Compound, Space group, Case, measured, Functional, Remark, IP [eV]
AlAs, -, "(110) thin film, roughly 10 Å in thickness, outermost As sites occupied by P", -, AM05, -, 5.36
wurtzite Si0.5Ge0.5, "P63mc, no. 186", "(11-20) face, 7.8 Å thick hydrogen-passivated film", -, DFT (LDA), -, 4.91
ordered PtS0.75SeTe0.25, "Pm, no. 6", "two-dimensional crystal, 1-layer-thick film", -, DFT (LDA), doubtful, 5.03
KLiZnS2, I-4m2, "(100) surface, 7.8 Å film", -, PBEsol+D3(BJ), -, 5.43
cuprite (Cu2O), -, "(1 1 1) face, 4.9 Å thick film", "ionisation energy 5.54 eV (cuprite, simple cubic, (111) face, 300 K, photoemission with 6 eV laser light)", DFT (r2SCAN), -, 5.24
alpha-cristobalite GaPO4, -, "(1 1 0) face, 14.5 Å thick film", -, HSE06@PBE, -, 9.85
A-type Y2O3, "P-3m1, no. 164", "(0001) face, 5.9 Å thick film", -, WC, -, 6.38
Bi5SbTe9, -, sheet, -, r2SCAN+D4, -, 5.43